compound & symmetry & system & experimental value & functional & remark & highest zone-center phonon [cm-1] \\
\hline
fluorite-type cobalt disilicide & - & +1% [111] uniaxial strain & - & GFN1-xTB (tight binding) & without LO-TO splitting & 335 \\
h-magnesium oxide & P6_3/mmc & under 12 GPa & MgO (rocksalt, Fm-3m) at ambient pressure: highest zone-centre phonon 396.5 cm⁻¹ (single crystal, 295 K, infrared reflectance) & DFT (PBEsol) & without LO-TO splitting & 593 \\
Sc3Y2N5 & Immm & - & - & DFT (PBEsol) & without LO-TO splitting & 611 \\
hexagonal ThRh2 & P6_3/mmc & under 1.5 GPa & - & PET-OMat-S (machine-learned potential) & without LO-TO splitting & 148 \\